When unstrained TiO2 (P42/mnm) is measured, the volume is 10.41 Å³/atom (diffraction). With PBEsol, we obtain for TiO2 (space group No. 181) (under biaxial strain of -2% in the (0001) plane) an average volume per atom of 19 Å³ per atom.

In the lab, unstrained GaP (F-43m) shows a volume of 20.24 Å³/atom (diffraction). Calculations on wurtzite GaP (-1.6% strain applied along the [0001] axis) with PBEsol yield an average volume per atom of 20 Å³ per atom.

With PBEsol, we obtain for PdNiGe (space group No. 194) an average volume per atom of 13 Å³ per atom.

Calculations on Sn2GeTe3 (space group No. 164) with PET-MAD-S 1.6 (machine-learned potential) yield an average volume per atom of 31 Å³ per atom.

With PBEsol, we obtain for Ti2Nb2CN3 (space group No. 47) (-1% strain applied along the [010] axis) an average volume per atom of 10 Å³ per atom.

Experiment gives TaC (Fm-3m) at ambient pressure a volume of 11.04 Å³/atom (diffraction). Calculations on rocksalt TaC (at 3 gigapascals) with PET-OMAD-S (machine-learned potential) yield an average volume per atom of 11 Å³ per atom.

When BaZnF4 (Cmc21) is measured, the volume is 14.87 Å³/atom (200 K, diffraction). Calculations on BaZnF4 (space group No. 36) with AM05 yield an average volume per atom of 15 Å³ per atom.

With MACE-MPA-0 (machine-learned potential), we obtain for Li2ZrWO6 (space group R3) an average volume per atom of 11 Å³ per atom.

Measurements on MoAl3 (Cm) find a volume of 15.11 Å³/atom (diffraction). With EAM (force field), we obtain for MoAl3 (space group I4/mmm) (remark: doubtful: it relaxed to a cell whose proportions differ from the given one's by over 8%) an average volume per atom of 17 Å³ per atom.

Calculations on Ag2ZnSiH8 (space group No. 156) with PBE yield an average volume per atom of 15 Å³ per atom.

Calculations on Nb2V2CN3 (space group No. 8) (-3% strain applied along the [001] axis) with PET-OMAD-S (machine-learned potential) yield an average volume per atom of 10 Å³ per atom.

Calculations on Cd3SeTe2 (space group No. 156) with rSCAN yield an average volume per atom of 33 Å³ per atom.

Calculations on NiAl7 (space group I4/mmm) (+3.6% biaxial strain in the (001) plane) with LDA yield an average volume per atom of 15 Å³ per atom.

With PBE, we obtain for ZrSi4C5 (space group No. 44) an average volume per atom of 12 Å³ per atom.

With r2SCAN, we obtain for MgLaScO4 (space group No. 107) an average volume per atom of 12 Å³ per atom.

With PBE, we obtain for PbCdS2 (space group No. 123) (at 6 gigapascals) an average volume per atom of 22 Å³ per atom.

Calculations on Ti3W2Al11 (space group No. 99) (-0.8% strain applied along the [110] axis) with PET-OMat-S (machine-learned potential) yield an average volume per atom of 15 Å³ per atom.

Calculations on InGa6AlN8 (space group No. 111) (under biaxial strain of -2.4% in the (001) plane) with PBE yield an average volume per atom of 12 Å³ per atom.

With PBEsol, we obtain for CaPbSn2O6 (space group No. 123) (at 20 gigapascals) an average volume per atom of 12 Å³ per atom.

Calculations on Si4Ge3Sn (space group No. 6) (under biaxial strain of -1% in the (001) plane) with PET-OMat-S (machine-learned potential) yield an average volume per atom of 23 Å³ per atom.

With PBEsol, we obtain for LaWAs3 (space group No. 167) an average volume per atom of 22 Å³ per atom.

Calculations on PbSi7 (space group No. 38) with PET-OMat-S (machine-learned potential) yield an average volume per atom of 23 Å³ per atom.

Calculations on Pt5AgCu3Al3 (space group No. 10) (under biaxial strain of -3% in the (100) plane) with MACE-MPA-0 (machine-learned potential) yield an average volume per atom of 14 Å³ per atom.

Experiment gives unstrained C (Fd-3m) a volume of 5.67 Å³/atom (diffraction). Calculations on C (space group No. 227) (-1.5% strain applied along the [110] axis) with LDA yield an average volume per atom of 5 Å³ per atom.

With LDA, we obtain for Li2TaNbO6 (space group No. 5) (under biaxial strain of -0.75% in the (001) plane) an average volume per atom of 11 Å³ per atom.

With SevenNet-0 (machine-learned potential), we obtain for SnWO5 (space group No. 107) (at 10 gigapascals) an average volume per atom of 17 Å³ per atom.

In the lab, Pt (Fm-3m) at ambient pressure shows a volume of 15.08 Å³/atom (diffraction). With MACE-MPA-0 (machine-learned potential), we obtain for face-centered cubic Pt (at 1.5 gigapascals) an average volume per atom of 16 Å³ per atom.

Calculations on Zr2PbSi3 (space group No. 12) with PET-OMat-S (machine-learned potential) yield an average volume per atom of 19 Å³ per atom.

Calculations on Cd3SSe2 (space group Immm) with PET-MAD-S 1.6 (machine-learned potential) yield an average volume per atom of 22 Å³ per atom.

With PBE, we obtain for Pd4GeSi (space group No. 187) an average volume per atom of 15 Å³ per atom.

Calculations on BaZnAsF (space group No. 129) with LDA yield an average volume per atom of 20 Å³ per atom.

Calculations on Nb2CuAl (space group No. 47) with WC yield an average volume per atom of 16 Å³ per atom.